formula  symmetry  theory  result  experiment
chromium thiophosphate (CrPS4)  #12  HSE06  computed band gap 2.2 eV  optical gap 1.4 eV (optical absorption edge)
Ge2IrO6  #15  r2SCAN  largest atomic magnetic moment 0.46 μB; magnetic polarization J 0.00 T; energy gain of the FM state over the most stable alternative spin configuration -1 meV per magnetic atom  -